Simulation summary

BaCu₂In (space group P6₃/mmc)
functional: GGA-PBEsol
cell volume per atom: 24 Å³ per atom

SnPb₄Si (space group Cm)
functional: GGA-PBEsol
cell volume per atom: 36 Å³ per atom

Sc₃Al₂As₃Se₃ (space group Pmm2)
functional: r²SCAN
cell volume per atom: 28 Å³ per atom

D019 WCo₃ (space group P6₃/mmc)
functional: MACE-MPA-0 (machine-learned potential)
cell volume per atom: 12 Å³ per atom
observed: volume = 11.69 Å³/atom (diffraction)

Ti2Pt2In (space group P4/mbm)
functional: PET-MAD-S 1.6 (machine-learned potential)
cell volume per atom: 17 Å³ per atom

HfZr₃O (space group Pm-3m)
functional: vdW-DF3-opt1
cell volume per atom: 18 Å³ per atom

TiTaFeCo (space group F-43m)
functional: r²SCAN
cell volume per atom: 14 Å³ per atom

Ti4MoWCr6 (space group I4/mmm)
functional: r²SCAN
remark: doubtful: a missing or small moment may come from starting with too little spin, or none
cell volume per atom: 14 Å³ per atom

CsRbTe₃ (space group Cmc2₁)
functional: HSE
cell volume per atom: 45 Å³ per atom

TaNb3Sn8 (space group P422)
functional: GGA-PBEsol
cell volume per atom: 22 Å³ per atom

Hf6SnC (space group R-3)
functional: PET-OMAD-S (machine-learned potential)
cell volume per atom: 20 Å³ per atom

NiRu3Co4Si3Ge (space group Pm)
functional: GGA-PBEsol
cell volume per atom: 11 Å³ per atom

RbNbI2Cl4 (space group P-1)
functional: PET-OMAD-S (machine-learned potential)
cell volume per atom: 33 Å³ per atom

Cu₃AuAg₂In₄Sn₂ (space group Fmm2)
functional: DFT-LDA
cell volume per atom: 20 Å³ per atom

ThOSe (space group P4/nmm)
functional: GGA-PBEsol
cell volume per atom: 19 Å³ per atom
observed: volume = 18.88 Å³/atom (100 K, diffraction)

FrRbK₂Br₄ (space group P2/m)
functional: HSE
cell volume per atom: 42 Å³ per atom

BaRuRhP₂ (space group I-4m2)
functional: r2SCAN+SOC
cell volume per atom: 20 Å³ per atom

La₄AsPSe₂ (space group C2)
functional: r²SCAN
cell volume per atom: 29 Å³ per atom

FeB (space group Cmcm)
functional: PET-OMat-S (machine-learned potential)
cell volume per atom: 8 Å³ per atom
observed: FeB (Pnma): volume = 8.23 Å³/atom (300 K, diffraction)

IrRh₂In₄ (space group R-3m)
functional: MACE-MPA-0 (machine-learned potential)
cell volume per atom: 19 Å³ per atom

InGa4Sb5 (space group Imm2)
functional: PET-OMAD-S (machine-learned potential)
cell volume per atom: 30 Å³ per atom

Au₂GaTe₃ (space group Cc)
functional: PET-OMAD-S (machine-learned potential)
cell volume per atom: 30 Å³ per atom

TaMoReS6 (space group Cm)
functional: rev-vdW-DF2
cell volume per atom: 18 Å³ per atom

TaNb₆Mo₂ (space group C2/m)
functional: SevenNet-0 (machine-learned potential)
cell volume per atom: 18 Å³ per atom

Ti₃CoSi₂ (space group Pnnm)
functional: GGA-PBEsol
cell volume per atom: 14 Å³ per atom

Al3GaP2As2 (space group P-1)
functional: PET-OMAD-S (machine-learned potential)
cell volume per atom: 22 Å³ per atom

Ru₅Rh (space group C2/m)
functional: MACE-MPA-0 (machine-learned potential)
cell volume per atom: 14 Å³ per atom

LaY₄Ag (space group P4/mmm)
functional: r²SCAN
cell volume per atom: 31 Å³ per atom

Mg₂CdS₃ (space group Fdd2)
functional: r²SCAN
cell volume per atom: 24 Å³ per atom

SiSTe (space group P2₁/c)
functional: PET-OMat-S+D3(BJ) (machine-learned potential)
cell volume per atom: 28 Å³ per atom

BeAs₂ (space group P2₁/c)
functional: r²SCAN
cell volume per atom: 19 Å³ per atom

Hg2Zn5Cd3S2Te8 (space group P1)
functional: Stillinger-Weber (force field)
cell volume per atom: 29 Å³ per atom